When CdGa₄P₄Se [#160] is calculated with DFT-PBEsol, the calculated band gap is 1.19 eV.
When BaLi₄Sb₂ [#166] (+4.5% shear, axes [0001] and [112̄0]) is calculated with GW (G0W0@r2SCAN), the calculated band gap is 1.19 eV.
As measured, unstrained HgO (Pnma) has a band gap of 1.9 eV (powder). When HgO [R3m] (on the lattice of CdO) is calculated with DFT-HSE06, the calculated band gap is 0.00 eV.
When W₄Cr₉ [#166] (under biaxial strain of -2.4% in the (0001) plane, other dimensions fixed) is calculated with DFT-PBEsol, the calculated band gap is 0.00 eV.
We ran r2SCAN+rVV10 on Cr₂Te₂ClI [#25] and found that its calculated band gap is 0.00 eV.
When Sc4CoCu2Ga [R-3m] is calculated with r2SCAN+rVV10, the calculated band gap is 0.00 eV.
Measurements on SiO2 (P3221) find an optical gap of 8.5 eV (the onset of absorption, not the exciton's peak, at 80 K, by optical absorption, on a single crystal). We ran DFT-PBEsol on silicon dioxide (SiO₂) [#40] (P = 8 GPa) and found that its calculated band gap is 6.06 eV.
When plutonium trifluoride (PuF₃) [#194] is calculated with DFT-HSE06, the calculated band gap is 3.73 eV.
When Rb3ReO4 [Imm2] (+2.4% uniaxial strain along [001], other dimensions held) is calculated with r2SCAN0, the calculated band gap is 4.04 eV.
Experimentally, Xe (Fm-3m) at ambient pressure has an optical gap of 8.37 eV (n=1 exciton in vacuum-ultraviolet absorption). We ran rVV10 on xenon (Xe) [#229] (P = 4 GPa) and found that its calculated band gap is 5.98 eV.
As measured, C4H8N2O3 (P21) at ambient pressure has an optical gap of 4.95 eV (powder, 300 K, optical absorption onset). When C₄H₈N₂O₃ [#4] (P = 2 GPa) is calculated with HSE06+D3, the calculated band gap is 6.00 eV.
We ran HSEsol on Ta6Ni7 [R-3m] and found that its calculated band gap is 0.00 eV.
When Sn₃SeTe₂ [#139] (+1.5% strain applied along the [001] axis) is calculated with MS-B86bl, the calculated band gap is 0.00 eV.
When FeCoPt₆Ni₆ [#8] is calculated with DFT-r2SCAN, the calculated band gap is 0.00 eV.
We ran LDA (VWN) on AlMo [#12] and found that its calculated band gap is 0.00 eV.
In the lab, CuAl (body-centered orthorhombic) shows a band gap of 0 eV (metallic, no gap). When CuAl [Cmcm] is calculated with DFT (LDA), the calculated band gap is 0.00 eV.
When VSTe [#10] is calculated with rVV10, the calculated band gap is 0.00 eV.
When RbAg₂AuS₂ [#12] (C2/m site ordering, fraction of unlike pairs = 33%) is calculated with DFT-HSE06, the calculated band gap is 2.72 eV.
We ran DFT-r2SCAN on NbVB6 [Cm] and found that its calculated band gap is 0.00 eV.
When Ta₂W₄Mo [#166] is calculated with SCAN+rVV10, the calculated band gap is 0.00 eV.
We ran DFT-HSE06 on Zr4Rh4SbAs3 [P-43m] and found that its calculated band gap is 1.61 eV.
When Sb₄Se₃ [#166] is calculated with HSE06+D3(BJ), the calculated band gap is 0.00 eV.
We ran vdW-DF-C09 on HfPd8 [I4/mmm] and found that its calculated band gap is 0.00 eV.
When ordered Ga₀.₈₇₅Al₀.₁₂₅Te [#156] (lattice parameters set to Ga₇AlSe₈ values) is calculated with optB88-vdW (remark: doubtful: the gap is so narrow that the bands may be crossed or inverted), the calculated band gap is 0.06 eV.